Q: What does r2SCAN+rVV10 give for CuK$_4$RbO$_2$Se (P4/mmm, no. 123)?
A: The V/N is 27.4 A^3/atom.

Task: estimate the r2SCAN+rVV10 result for MgSrBaSbAs (Cmc2$_1$, no. 36).
Answer: V/N 33.2 A^3/atom

Task: estimate the r2SCAN meta-GGA result for Cu4PdU (F-43m).
Answer: V/N 14.6 A^3/atom

Q: What does r2SCAN meta-GGA give for Al$_6$VNb (P4/mmm, no. 123)?
A: The V/N is 15.1 A^3/atom.

Task: estimate the r2SCAN meta-GGA result for LaNi2 (P6/mmm).
Answer: V/N 19.1 A^3/atom
As measured, LaNi2 (Fd-3m) has a volume of 16.80 Å³/atom (diffraction).

Task: estimate the r2SCAN meta-GGA result for Ti2VGa (P42/mmc).
Answer: V/N 15.5 A^3/atom

Q: What does r2SCAN+rVV10 give for K4Ce3ThSe8 (R-3m)?
A: The V/N is 30.9 A^3/atom.

Q: What does r2SCAN meta-GGA give for ZnCu$_8$Sc$_3$ (R3m, no. 160)?
A: The V/N is 14.2 A^3/atom.

Q: What does r2SCAN+rVV10 give for Cd$_2$Br$_3$F (C2/m, no. 12)?
A: The V/N is 28.0 A^3/atom.

Task: estimate the r2SCAN meta-GGA result for ZnMn$_4$GeN$_2$ (P-6m2, no. 187).
Answer: V/N 12.2 A^3/atom

Q: What does r2SCAN meta-GGA give for Ga$_3$MgSr (Cmcm, no. 63)?
A: The V/N is 23.4 A^3/atom.

Q: What does r2SCAN+rVV10 give for C$_{12}$H$_{10}$O$_2$S$_2$ (P2$_1$/c, no. 14)?
A: The V/N is 10.2 A^3/atom.

Task: estimate the r2SCAN meta-GGA result for BiPd$_6$Ca$_{12}$ (Im-3, no. 204).
Answer: V/N 28.7 A^3/atom

Q: What does r2SCAN meta-GGA give for Cu$_3$Pt$_7$ (C2/m, no. 12)?
A: The V/N is 14.3 A^3/atom.

Task: estimate the r2SCAN meta-GGA result for Pd$_2$Zr$_2$Hf (P4/mbm, no. 127).
Answer: V/N 19.6 A^3/atom

Q: What does r2SCAN+rVV10 give for C$_{10}$H$_8$Cu$_3$I$_3$N$_2$S (P-1, no. 2)?
A: The V/N is 13.9 A^3/atom.

Q: What does r2SCAN meta-GGA give for Ga$_4$Mg$_7$ (P-6m2, no. 187)?
A: The V/N is 20.0 A^3/atom.

Task: estimate the r2SCAN+rVV10 result for BaSbS$_2$F (P-1, no. 2).
Answer: V/N 25.0 A^3/atom

Task: estimate the r2SCAN meta-GGA result for CsAlAs2O7 (P-1).
Answer: V/N 14.7 A^3/atom

Task: estimate the r2SCAN+rVV10 result for TiAgRbCl$_6$ (P312, no. 149).
Answer: V/N 29.4 A^3/atom

Task: estimate the r2SCAN+U result for CrMgLu$_2$O$_6$ (P-1, no. 2).
Answer: V/N 10.8 A^3/atom

Task: estimate the r2SCAN+rVV10 result for MnDyCsS$_3$ (Cmcm, no. 63).
Answer: V/N 27.1 A^3/atom

Q: What does r2SCAN meta-GGA give for ZnMg$_2$Sr$_8$ (C2/m, no. 12)?
A: The V/N is 44.0 A^3/atom.

Q: What does r2SCAN+rVV10 give for C13H11AgClN3 (P-1)?
A: The V/N is 10.3 A^3/atom.

Task: estimate the r2SCAN meta-GGA result for AuPd$_3$Y$_2$Si$_4$ (P-4m2, no. 115).
Answer: V/N 17.3 A^3/atom

Q: What does r2SCAN meta-GGA give for Mn$_4$Nb$_3$Hf (P4/mmm, no. 123)?
A: The V/N is 14.5 A^3/atom.

Q: What does r2SCAN+rVV10 give for C$_8$H$_{14}$Cu$_2$N$_6$O$_5$ (C2/c, no. 15)?
A: The V/N is 8.8 A^3/atom.

Q: What does r2SCAN+rVV10 give for Os$_2$RaF$_{12}$ (P-1, no. 2)?
A: The V/N is 14.2 A^3/atom.

Q: What does r2SCAN+rVV10 give for UK$_2$Rb$_3$S$_6$ (C2/m, no. 12)?
A: The V/N is 30.7 A^3/atom.

Q: What does r2SCAN meta-GGA give for Mg$_2$Sr$_3$Ba (P4/mmm, no. 123)?
A: The V/N is 45.0 A^3/atom.

Q: What does r2SCAN meta-GGA give for Hf3AlO (Cmcm)?
A: The V/N is 16.5 A^3/atom.

Q: What does r2SCAN+rVV10 give for C$_{15}$H$_{13}$Br$_2$CoN$_5$S (P-1, no. 2)?
A: The V/N is 12.3 A^3/atom.